When a sheet of MoS2 (-2% uniaxial strain along a shortest lattice vector) is calculated with r2SCAN, the valence band maximum below the vacuum level is 6.11 eV.
We ran PBEsol on the Ru-Ni compound RuNi3 (Pmmn, orthorhombic) (applied [001]–[100] shear of +3.38%) and found that its ⟨dNN⟩ is 2.459 angstrom, its shortest Ru–neighbor distance in the first coordination shell is 2.471 angstrom and its longest Ru–X distance (X = first-shell neighbor) is 2.532 angstrom.
We ran HSE06@PBE on GaAl2P3 (gallium aluminum phosphide) (P3m1, trigonal) (ε_biax = -1% in the (11-20) plane) and found that its calculated VBM–CBM gap is 2.14 eV.
When BaSrTi2O6 (P4mm) (on the lattice of SrPbTi2O6) is calculated with PBEsol, the ⟨dNN⟩ is 2.073 angstrom and the average distance from the Ba site to its 8 nearest neighbors is 2.760 angstrom.
We ran PBE on Ti2CrCN2 (P3m1) and found that its magnetic moment is 0.33 μB per atom.
When CoNiB (cobalt nickel boride) (Fmmm, orthorhombic) (P = 8 GPa) is calculated with LDA, the density of states within about 0.2 eV of the Fermi energy is 0.780 states/eV per atom, the spin polarization near the Fermi level is -19.27 % and the maximum site-projected spin moment is 0.636 μ_B.
We ran r2SCAN on TiVC2 (R-3m) (+2% biaxial strain in the (11-20) plane, other dimensions held) and found that its ⟨dNN⟩ is 2.125 angstrom, its shortest Ti–neighbor distance in the first coordination shell is 2.167 angstrom and its longest Ti–X distance (X = first-shell neighbor) is 2.187 angstrom.
When HgZnS2 (R3m) is calculated with LDA, the calculated VBM–CBM gap is 0.33 eV.
We ran LDA on Ta3WN4 (tantalum tungsten nitride) (Imm2, orthorhombic) (ε_biax = +2% in the (010) plane) and found that its density of states within about 0.2 eV of the Fermi energy is 0.289 states/eV per atom.
We ran PBE on rock-salt sodium bromide (ε_biax = -1.2% in the (001) plane) and found that its ρ_calc is 3.186 g cm⁻³, its ⟨dNN⟩ is 2.975 angstrom, its shortest Na–neighbor distance in the first coordination shell is 2.975 angstrom, its longest Na–X distance (X = first-shell neighbor) is 3.030 angstrom and its lattice strain perpendicular to the (001) planes is 0.618 %. In experiments on unstrained NaBr (Fm-3m), the density is 3.2 g/cm³ (single crystal, 293 K).
We ran MACE-MPA-0 (machine-learned potential) on BaCaRu2O6 (barium calcium ruthenium oxide) (Imm2, orthorhombic) (remark: without LO-TO splitting) and found that its highest phonon wavenumber at q = 0 (without LO–TO splitting) is 570 cm^-1.
We ran PBEsol on bütschliite K2CaC2O6 and found that its mean atomic volume is 13.7 Å^3/atom. As measured, K2CaC2O6 (R-3m) has a volume of 13.80 Å³/atom (diffraction).